Task: estimate the r2SCAN+U result for RbFeTi3O8 [Cm].
Answer: largest atomic magnetic moment 3.97 Bohr magnetons, J_s 0.00 T and min(E_non-FM) − E_FM -3 meV per magnetic atom

Task: estimate the HSE result for CuMn₂V₃(PO₄)₆ [P1, triclinic] (remark: the magnetic order is undecided).
Answer: largest atomic magnetic moment 4.33 Bohr magnetons, J_s 0.00 T and min(E_non-FM) − E_FM -3 meV per magnetic atom

Task: estimate the r²SCAN result for Ba₃Ti₃O₈ [P4/mmm, tetragonal] (remark: the magnetic order is undecided).
Answer: largest atomic magnetic moment 0.34 Bohr magnetons

Q: What does r²SCAN give for MnAl₅ [P6̄2m, hexagonal]?
A: The largest atomic magnetic moment is 2.89 Bohr magnetons, the J_s is 0.00 T, the absolute value of the spin polarization at E_F is 0.00 % and the min(E_non-FM) − E_FM is -199 meV per magnetic atom.

Q: What does r²SCAN give for Ra2CoNi4Si4 [C2/m] (remark: the magnetic order is undecided)?
A: The largest atomic magnetic moment is 0.66 Bohr magnetons, the J_s is 0.03 T, the absolute value of the spin polarization at E_F is 17 % and the min(E_non-FM) − E_FM is -2 meV per magnetic atom.

Task: estimate the r2SCAN+U result for CuMnCl₃ [R3̄, rhombohedral] (remark: the magnetic order is undecided).
Answer: largest atomic magnetic moment 4.51 Bohr magnetons, J_s 0.00 T and min(E_non-FM) − E_FM 0.0 meV per magnetic atom

Task: estimate the optB86b-vdW result for TbThC [R3m, rhombohedral] (remark: 4f moments left out; the magnetic order is undecided).
Answer: largest atomic magnetic moment 0.05 Bohr magnetons, J_s 0.07 T and absolute value of the spin polarization at E_F 17 %

Task: estimate the r²SCAN result for MnNiSi₂ [P2₁, monoclinic].
Answer: largest atomic magnetic moment 1.69 Bohr magnetons, J_s 0.00 T, absolute value of the spin polarization at E_F 0.00 % and min(E_non-FM) − E_FM -29 meV per magnetic atom

Q: What does r²SCAN give for V₅Ge₃B [P6₃/mcm, hexagonal]?
A: The largest atomic magnetic moment is 0.69 Bohr magnetons, the J_s is 0.00 T, the absolute value of the spin polarization at E_F is 0.00 % and the min(E_non-FM) − E_FM is -4 meV per magnetic atom.

Task: estimate the r2SCAN+rVV10 result for YCrB4 [Pbam].
Answer: largest atomic magnetic moment 1.63 Bohr magnetons, J_s 0.00 T, absolute value of the spin polarization at E_F 0.00 % and min(E_non-FM) − E_FM -219 meV per magnetic atom

Q: What does r²SCAN give for crednerite CuMnO₂?
A: The largest atomic magnetic moment is 3.26 Bohr magnetons, the J_s is 0.00 T and the min(E_non-FM) − E_FM is -49 meV per magnetic atom.
When it is measured, the ordered moment is 3.03 μB (for Mn, 4 K, neutron powder diffraction).

Q: What does r2SCAN+rVV10 give for BaPbMnS₄ [Fdd2, orthorhombic]?
A: The largest atomic magnetic moment is 4.12 Bohr magnetons, the J_s is 0.00 T and the min(E_non-FM) − E_FM is -18 meV per magnetic atom.

Task: estimate the r²SCAN result for FePt3 [P-6m2].
Answer: largest atomic magnetic moment 3.25 Bohr magnetons, J_s 0.76 T, absolute value of the spin polarization at E_F 7 % and min(E_non-FM) − E_FM 20.9 meV per magnetic atom
Measurements on FePt3 (phase not stated) find an ordered moment of 3.3 μB (for Fe). Measurements on FePt3 (disordered, Fm-3m) find a saturation moment per atom of 1 μB (disordered by plastic deformation, 24.9 at.% Fe).

Task: estimate the r²SCAN result for LaCeN₂ [R3̄m, rhombohedral] (remark: the magnetic order is undecided).
Answer: largest atomic magnetic moment 0.47 Bohr magnetons, J_s 0.00 T, absolute value of the spin polarization at E_F 0.00 % and min(E_non-FM) − E_FM -2 meV per magnetic atom

Q: What does r²SCAN give for CoTeO₃ [Pbca, orthorhombic]?
A: The largest atomic magnetic moment is 2.49 Bohr magnetons, the J_s is 0.00 T and the min(E_non-FM) − E_FM is -14 meV per magnetic atom.

Task: estimate the r²SCAN result for Dy₄Mg₃Co₂ [P2/m, monoclinic] (remark: 4f moments left out).
Answer: largest atomic magnetic moment 1.21 Bohr magnetons, J_s 0.00 T, absolute value of the spin polarization at E_F 0.00 % and min(E_non-FM) − E_FM -6 meV per magnetic atom

Q: What does HSE give for CuV4O11 [Cm] (remark: the magnetic order is undecided)?
A: The largest atomic magnetic moment is 0.76 Bohr magnetons, the J_s is 0.06 T and the min(E_non-FM) − E_FM is 0.0 meV per magnetic atom.

Task: estimate the HSE result for Magnéli phase V₅O₉ (remark: the magnetic order is undecided).
Answer: largest atomic magnetic moment 1.52 Bohr magnetons, J_s 0.576 T and min(E_non-FM) − E_FM 0.0 meV per magnetic atom

Task: estimate the r²SCAN result for YTi₂Ga₄ [I4/mmm, tetragonal].
Answer: largest atomic magnetic moment 0.76 Bohr magnetons, J_s 0.00 T, absolute value of the spin polarization at E_F 0.00 % and min(E_non-FM) − E_FM -14 meV per magnetic atom

Q: What does r²SCAN give for TiMn₆Al₅ [Immm, orthorhombic]?
A: The largest atomic magnetic moment is 2.24 Bohr magnetons and the J_s is 0.83 T.

Task: estimate the r²SCAN result for Mn3AlC [Pm-3m].
Answer: largest atomic magnetic moment 2.96 Bohr magnetons, J_s 0.00 T, absolute value of the spin polarization at E_F 0.00 % and min(E_non-FM) − E_FM -16 meV per magnetic atom
When it is measured, the ordered moment is 1.25 μB (perovskite type, for Mn) and the saturation moment per atom is 0.75 μB (cubic perovskite).

Q: What does r2SCAN+U+rVV10 give for KFeH₄P₄O₁₄ [P1̄, triclinic]?
A: The largest atomic magnetic moment is 4.09 Bohr magnetons, the J_s is 0.00 T and the min(E_non-FM) − E_FM is -2 meV per magnetic atom.

Q: What does r²SCAN give for Y3Fe4Al2 [P-1]?
A: The largest atomic magnetic moment is 2.70 Bohr magnetons, the J_s is 0.00 T, the absolute value of the spin polarization at E_F is 0.00 % and the min(E_non-FM) − E_FM is -51 meV per magnetic atom.

Task: estimate the r2SCAN+U result for Fe₄(PO₄)₃ [Cc, monoclinic].
Answer: largest atomic magnetic moment 3.98 Bohr magnetons, J_s 0.00 T and min(E_non-FM) − E_FM -17 meV per magnetic atom